DFT results

Ga4PAs3 (R3m), under biaxial strain of -0.5% in the (0001) plane by PBE0 → computed smallest direct gap 1.956 eV; vs lab value: Ga4PAs3 (alloy, F-43m): band gap 1.72 eV (film, photoluminescence)
CuAu-ordered Ga2AsP (P-4m2), under biaxial strain of -3% in the (001) plane by PBE0@PBE → computed smallest direct gap 2.774 eV; vs lab value: GaP0.5As0.5 (alloy, F-43m): smallest direct gap 2.04 eV (polycrystal, 1e+17 carriers per cm³, 300 K, electroreflectance)
SiGeN2O (P21), under biaxial strain of -1% in the (100) plane by HSE06@PBE → computed smallest direct gap 5.541 eV
AlGa3O6 (Cm) by PBE+D3(BJ) → computed smallest direct gap 2.791 eV; vs lab value: Al0.5Ga1.5O3 (alloy, monoclinic beta, C2/m): band gap 5.15 eV (film, XPS energy loss onset)
KHF2 (I4/mcm), +1.2% biaxial strain in the (110) plane by HSE06@PBE → computed smallest direct gap 9.675 eV
SiC (Amm2), under biaxial strain of +1% in the (001) plane by HSE06@PBE → computed smallest direct gap 1.085 eV; vs lab value: unstrained SiC (cubic, F-43m): smallest direct gap 6.0 eV (300 K)
CdZrO3 (R3c), +1.5% [1-100] uniaxial strain by HSE06@PBE → computed smallest direct gap 4.109 eV
InGaTe2 (P-6m2) by PBE+D3(BJ) → computed smallest direct gap 0.195 eV
Ba3ZrTi2O9 (P4mm) by DFT-PBE → computed smallest direct gap 2.077 eV
NaZnF3 (Pnma), -1.5% biaxial strain in the (001) plane by HSE06@PBE → computed smallest direct gap 6.424 eV
InBr (Pm-3m) by GW (G₀W₀@PBE) → computed smallest direct gap 1.892 eV; vs lab value: InBr (Cmcm): smallest direct gap 2.33 eV (2 K, polarised reflection)
BiAlO3 (R3m), at 2.5 GPa by DFT-PBE → computed smallest direct gap 2.569 eV
orthorhombic CsPbBr3 (Pnma), +2.4% biaxial strain parallel to (001), zero out-of-plane strain by PBE0 → computed smallest direct gap 4.538 eV
GeSi2N4 (P21/m) by GFN1-xTB (tight binding) → computed smallest direct gap 3.885 eV
Pb4SnSe5 (R-3m), under biaxial strain of +1% in the (0001) plane by DFT-r2SCAN → computed smallest direct gap 0.325 eV
AgLiTaNbO6 (R3), +2% [0001] uniaxial strain by DFT-PBEsol → computed smallest direct gap 2.260 eV